Computed values

beta-Cr2N (space group No. 162); PBEsol; V/N: 9.4 Å^3/atom; vs measured: volume = 9.97 Å³/atom (diffraction)
YAl12 (space group Fm-3m); SCAN; D(E) averaged from about 0.4 eV below to about 0.4 eV above E_F: 0.188 states/eV per atom
Lu2CrAlO6 (space group No. 123); r2SCAN (remark: not the ground state); Debye temperature derived from elastic moduli: 586.3 K
CaAgCl6 (space group R-3m); v2-sregTM; D(E) averaged from about 0.2 eV below to about 0.2 eV above E_F: 0.270 states/eV per atom
CaLi4Sb2 (space group R-3m); HSE06; average electron effective mass: 0.34 m0
Hg2Be2SeTe3 (space group No. 156), +2.4% equibiaxial strain in (10-10); HSE06; theoretical band gap: 0.17 eV
Ti4TaCrB4 (space group No. 156), lattice fixed to that of Ti4TaCrC4; PBEsol; theoretical band gap: 0.00 eV
BaAg2SiO3Se (space group No. 35), +2% equibiaxial strain in (100); PBEsol (remark: doubtful: the gap is so narrow that the bands may be crossed or inverted); theoretical lowest direct bandgap: 0.388 eV
Re3S3SeTe2 (space group No. 8); r2SCAN+D3(BJ); magnetic moment: 0.11 μB/atom
Sb4TeSe3Cl4 (space group No. 156); r2SCAN+D3(BJ); theoretical band gap: 1.24 eV
CaLi2SiTe4 (space group No. 121); HSE06; theoretical lowest direct bandgap: 1.062 eV; hole effective mass (harmonic mean over directions): 0.372 m0
TiMn2In (space group No. 123); PBEsol (remark: doubtful); magnetic moment: 0.77 μB/atom
LiNiGa6 (space group No. 123); MACE-MPA-0 (machine-learned potential); compression modulus: 56 GPa
TiV3Co4Si4 (space group No. 6); PET-OMat-S (machine-learned potential); Voigt–Reuss–Hill shear modulus: 102.0 GPa; Young's modulus (Voigt–Reuss–Hill average): 260.7 GPa; isotropic Poisson ratio (VRH): 0.278; speed of sound (longitudinal, polycrystalline): 7.324 km s⁻¹; polycrystalline transverse sound velocity: 4.064 km s⁻¹; Debye temperature derived from elastic moduli: 583.9 K
Sr3HfZrO7 (space group No. 107); MACE-MPA-0+D3(BJ) (machine-learned potential); V/N: 14.9 Å^3/atom
Cs4TlAs3 (space group No. 25); SG4 (remark: doubtful: it includes the strain energy of another functional's geometry); E_form: -0.29 eV atom⁻¹